{"formula": "Al₄In₄Sb₇As", "sg": "Fmm2", "xc": "PET-OMAD-S (machine-learned potential)", "polycrystalline P-wave velocity [km/s]": 3.951, "isotropic aggregate VS [km/s]": 2.159, "Debye temperature (elastic) [K]": 228.6}
{"formula": "zinc-blende AlP", "sg": "F-43m", "xc": "PBE+D4", "polycrystalline P-wave velocity [km/s]": 8.009, "isotropic aggregate VS [km/s]": 4.466, "Debye temperature (elastic) [K]": 543.3, "experiment": "Debye temperature = 687 K (300 K)"}
{"formula": "cubic perovskite CsCdBr₃", "xc": "DFT (r2SCAN)", "polycrystalline P-wave velocity [km/s]": 3.209, "isotropic aggregate VS [km/s]": 1.740, "Debye temperature (elastic) [K]": 178.3}
{"formula": "In3Ga3SbAs5", "sg": "Cm", "xc": "PET-MAD-S 1.6 (machine-learned potential)", "polycrystalline P-wave velocity [km/s]": 4.177, "isotropic aggregate VS [km/s]": 2.342, "Debye temperature (elastic) [K]": 260.0}
{"formula": "K3TlCl4", "sg": "Pm-3m", "xc": "DFT-PBEsol", "polycrystalline P-wave velocity [km/s]": 3.446, "isotropic aggregate VS [km/s]": 1.839, "Debye temperature (elastic) [K]": 196.0}
{"formula": "CaCd2C3N6", "sg": "C2/m", "xc": "DFT-PBEsol", "polycrystalline P-wave velocity [km/s]": 5.466, "isotropic aggregate VS [km/s]": 2.357, "Debye temperature (elastic) [K]": 333.4}
{"formula": "rock-salt PbSe", "sg": "Fm3̄m", "xc": "DFT (r2SCAN)", "polycrystalline P-wave velocity [km/s]": 3.339, "isotropic aggregate VS [km/s]": 1.894, "Debye temperature (elastic) [K]": 202.9, "experiment": "longitudinal speed of sound = 3220 m/s (NaCl type), transverse speed of sound = 1750 m/s (300 K, ultrasonic pulse-echo), Debye temperature = 138 K (200 K, calorimetric)"}
{"formula": "Sc₄CN₃", "sg": "Pm3̄m", "xc": "DFT-PBE", "polycrystalline P-wave velocity [km/s]": 9.399, "isotropic aggregate VS [km/s]": 5.687, "Debye temperature (elastic) [K]": 822.0}
{"formula": "Al₂In₃GaN₆", "sg": "Cm", "xc": "PET-MAD-S 1.6 (machine-learned potential)", "polycrystalline P-wave velocity [km/s]": 6.928, "isotropic aggregate VS [km/s]": 3.801, "Debye temperature (elastic) [K]": 537.7}
{"formula": "diamond-cubic Ge", "xc": "DFT (r2SCAN)", "polycrystalline P-wave velocity [km/s]": 5.238, "isotropic aggregate VS [km/s]": 3.223, "Debye temperature (elastic) [K]": 372.7, "experiment": "longitudinal speed of sound = 5400 m/s (low frequency), transverse speed of sound = 3.18 km/s (298 K, quasi-isotropic), Debye temperature = 360 K (diamond, mean value)"}
{"formula": "Sn₄AsP₃", "sg": "Pm3̄m", "xc": "DFT-PBE", "polycrystalline P-wave velocity [km/s]": 4.511, "isotropic aggregate VS [km/s]": 2.494, "Debye temperature (elastic) [K]": 292.8}
{"formula": "Al₂In₂P₂AsSb", "sg": "Pmm2", "xc": "PET-OMat-S (machine-learned potential)", "polycrystalline P-wave velocity [km/s]": 4.819, "isotropic aggregate VS [km/s]": 2.698, "Debye temperature (elastic) [K]": 300.5}
{"formula": "zinc-blende SiGe", "xc": "DFT (r2SCAN)", "polycrystalline P-wave velocity [km/s]": 6.620, "isotropic aggregate VS [km/s]": 4.039, "Debye temperature (elastic) [K]": 478.3}
{"formula": "rock-salt NaCl", "sg": "Fm-3m", "xc": "DFT-PBE", "polycrystalline P-wave velocity [km/s]": 4.562, "isotropic aggregate VS [km/s]": 2.632, "Debye temperature (elastic) [K]": 306.2, "experiment": "longitudinal speed of sound = 4.56 km/s (Voigt-Reuss-Hill average of measured elastic constants), transverse speed of sound = 2.62 km/s (isotropic average), Debye temperature = 281 K (representative value)"}
{"formula": "Rb₂BiAsO₆", "sg": "Fm3̄m", "xc": "DFT (LDA)", "polycrystalline P-wave velocity [km/s]": 5.150, "isotropic aggregate VS [km/s]": 3.416, "Debye temperature (elastic) [K]": 466.6}
{"formula": "Sn3SiC4", "sg": "P-43m", "xc": "MACE-MPA-0 (machine-learned potential)", "polycrystalline P-wave velocity [km/s]": 6.389, "isotropic aggregate VS [km/s]": 3.277, "Debye temperature (elastic) [K]": 445.3}